formula; symmetry; case; theory; remark; result; experiment
orthorhombic InGa2Sb3 (010) surface; Imm2; thickness t = 13.5 Å; DFT-PBE; -; surface energy γ 0.4 J m⁻²; -
NiSi2; Fm-3m; (111) surface, 15.6 Å film; DFT-PBEsol; -; surface energy γ 1.2 J m⁻²; -
orthorhombic TiAl2; Cmmm; -; MACE-MPA-0 (machine-learned potential); -; volume per atom 16 A^3/atom; volume 16.09 Å³/atom (diffraction)
indium; -; (001) slab, ~11 Å thick, outermost In replaced by Ag; DFT-PBEsol; -; "mean nearest-neighbour distance 2.942 Å; distance between the outermost atomic planes 7.780 Å; separation between a replacement atom and the closest atom in the rest of the thin film 2.845 Å"; -
ZrTi7N4; Amm2; (010) surface, 7.0 Å film; revPBE; doubtful: it includes the strain energy of another functional's geometry; surface energy γ 2.3 J m⁻²; -
rhombohedral GaAlO3; R3c; -; DFT-PBEsol; -; volume per atom 9 A^3/atom; -
rock-salt NaF; Fm-3m; Hg substituting for Na, 1 in 16; HSE06@PBE; doubtful; calculated largest spacing between adjacent energy levels near the Fermi level 3.629 eV; undoped NaF (Fm-3m): band gap 11.5 eV
CoNiF4; Cmmm; -; DFT-PBE; -; "lattice parameter along the a axis 6.688 Å; b-axis lattice constant 6.694 Å; unit-cell edge length c 3.152 Å"; -
rhombohedral Nb2W3Mo2; R3m; neutral point defect W_Mo (next to 4 Nb and 4 W), 28-atom supercell, elemental reference states; DFT-PBEsol; -; defect formation enthalpy ΔH_f 0.1 eV; -
Pt6GeGaSi; P-6; -; DFT (r2SCAN); -; "theoretical density 16.38 g/cc; mean nearest-neighbour distance 2.478 Å; lattice parameter along the a axis 6.593 Å; unit-cell edge length c 3.610 Å; mean interatomic distance between silicon and its 9 nearest neighbouring atoms 2.511 Å; mean interatomic distance between gallium and its 9 nearest neighbouring atoms 2.635 Å"; -
orthorhombic hafnium pentatelluride; Cmcm; 2D form, 2 layers thick; r²SCAN+rVV10; -; workfunction 4.4 eV; -
trigonal LiSbTe2; P-3m1; neutral point defect Vac_Te, calculated in a cell of 36 atoms; HSE06@PBE; -; "calculated largest spacing between adjacent energy levels near the Fermi level 0.845 eV; calculated E_LUMO − E_HOMO 0.845 eV"; -
NbW2MoSe8; Pmm2; neutral Mo-on-W antisite (site 1 of 2), 24-atom cell; DFT (LDA); -; N(E) within ~0.4 eV of E_F 0.265 states/eV per atom; -
monoclinic CaCdF4 (100) surface; C2/m; thickness t = 18.7 Å; HSE06@PBE; -; calculated band gap E_g 6.5 eV; -
orthorhombic Rb2PdTe2 (100) surface; Immm; thickness t = 6.0 Å; DFT (LDA); -; calculated band gap E_g 0.0 eV; -
Heusler Ni2MnSn (110) surface; -; thickness t = 4.3 Å; DFT (LDA); doubtful: it includes the strain energy of another functional's geometry; surface energy γ 1.9 J m⁻²; -
triclinic CuC2N2S2; P-1; point defect B_C, 12.5% B-doped; PBE+D3(BJ); -; "lattice parameter along the a axis 3.817 Å; b-axis lattice constant 5.563 Å; unit-cell edge length c 5.931 Å; d_avg (doped site to nearest atom) 1.284 Å; change in average atomic volume -0.660 %"; -
ThCr2Si2-type KNi2Se2; I4/mmm; -; DFT (LDA); -; N(E) within ~0.4 eV of E_F 1.150 states/eV per atom; -
BiSbSeTe2; -; neutral point defect Vac_Te (next to 2 Bi and 1 Sb) in a sheet, 20-atom supercell, elemental reference states; DFT (LDA); doubtful: it includes the strain energy of another functional's geometry; defect formation enthalpy ΔH_f 1.4 eV; -
tetragonal LiFeP (100) surface; P4/nmm; thickness t = 9.1 Å; DFT-PBEsol; doubtful; "mean nearest-neighbour distance 2.303 Å; separation of the film's two opposite outermost atomic planes 7.311 Å; minimum nearest-neighbour distance 2.121 Å"; -
1T-tantalum diselenide; P-3m1; 2D form, 1L; DFT (LDA); -; calculated band gap E_g 0.0 eV; bulk TaSe2 (P63/mmc): band gap 0 eV (a metal, no gap)
orthorhombic Ga3P2As; Imm2; -; PET-OMat-S (machine-learned potential); -; volume per atom 22 A^3/atom; -
monoclinic InGa5P3Sb3; Pm; -; PBE+SOC; doubtful: it includes the strain energy of another functional's geometry; E_form -0.2 eV per atom; -
orthorhombic SiSn (100) surface; Imm2; hydrogen-terminated film, 6.3 Å thick; DFT-PBEsol; -; EA 3.3 eV; -